Computed values

| Formula | Space group | Case | Method | Computed direct gap Eg,dir [eV] | experiment |
|---|---|---|---|---|---|
| YLuAl2O6 | P-3m1 | +1.6% biaxial strain in the (0001) plane, other dimensions held | HSE06@PBE | 5.436 | - |
| trigonal Mo2Se3Te | P3m1, trigonal | - | GW (G0W0@PBE) | 1.479 | Mo2Se3Te (alloy, P63/mmc): optical gap 1.42 eV (1 layer, photoluminescence peak) |
| BaSrTi2O6 | Imm2 | -1.2% uniaxial strain along [100] | PBEsol | 1.955 | BaSrTi2O6 (alloy, Pm-3m): smallest direct gap 3.96 eV (film, optical transmittance) |
| orthorhombic Ca3SiSe | Imma, orthorhombic | -3% (001) biaxial strain, out-of-plane dimension fixed | HSE06@PBE | 0.953 | - |
| tetragonal Mg2AlTaO6 | P4/mmm, tetragonal | - | PBE0 | 4.778 | - |
| rhombohedral BaTiO3 | R3m, rhombohedral | +1.6% (0001) biaxial strain, out-of-plane dimension fixed | LDA | 2.576 | unstrained BaTiO3 (tetragonal, P4mm): smallest direct gap 3.05 eV (single crystal, 298 K, from k^2 extrapolation, optical absorption edge) |
| tetragonal Pb2ScNbO6 | P4/mmm, tetragonal | keeping the Ba2ScNbO6 lattice | LDA | 1.507 | unstrained Pb2ScNbO6 (alloy, Pm-3m): band gap 3.2 eV (optical absorption edge) |
| rhombohedral K4PbCSe | R3m, rhombohedral | - | HSE06@PBE | 1.727 | - |
| hexagonal Al2Se3 | P6_1, hexagonal | at 2 GPa | HSE06@PBE | 3.385 | Al2Se3 (defect wurtzite, P63mc) at ambient pressure: band gap 3.1 eV (300 K) |
| tetragonal TiSnS4 | I-4m2, tetragonal | - | vdW-DF-C09 | 0.302 | - |
| trigonal CdZn2S3 | P3m1, trigonal | -1.5% uniaxial strain parallel to [11-20] | HSE06@PBE | 2.325 | - |
| RbPbI2Br | Pmmm | at 1.5 GPa, started as Pmmm | GW (G0W0@PBE) | 3.067 | - |
| hawleyite (CdS) | - | -1.5% uniaxial strain parallel to [001] | PBEsol+D3(BJ) | 1.223 | unstrained CdS (F-43m): band gap 2.5 eV |
| 3C-SiC | F-43m | - | GW (G0W0@PBE) | 5.645 | smallest direct gap 6.0 eV (3C, 298 K) |
| rhombohedral SbAlSe2Te | R3m, rhombohedral | - | LDA | 0.438 | - |
| rhombohedral Sc2BiAlO6 | R3, rhombohedral | keeping the Sc2InAlO6 lattice | HSE06 | 4.167 | - |